Calculated properties

- Hf3SSe4Te [P3m1, no. 156]: LAK electronic density of states near the Fermi level (within about 0.2 eV) 0.141 states/eV per atom
- TaNbWMo [F-43m]: WC electronic density of states near the Fermi level (within about 0.2 eV) 0.624 states/eV per atom, average v_F 7.549 10⁵ m/s
- HfCu5Al [P4/mmm]: r2SCAN electronic density of states near the Fermi level (within about 0.2 eV) 0.320 states/eV per atom
- D03 Fe3Ge, -2.4% uniaxial strain parallel to [111]: r²SCAN+rVV10 electronic density of states near the Fermi level (within about 0.2 eV) 0.737 states/eV per atom, average v_F 3.729 10⁵ m/s, DOS spin polarization near E_F -47.79 %, maximum local spin moment 2.692 Bohr magnetons, strain energy 5.550 meV atom⁻¹, uniaxial normal stress (compression negative) -6.984 GPa; vs experimental value: unstrained Fe3Ge (Pm-3m): ordered moment = 2.2 μB (for Fe, magnetization and Mossbauer spectroscopy)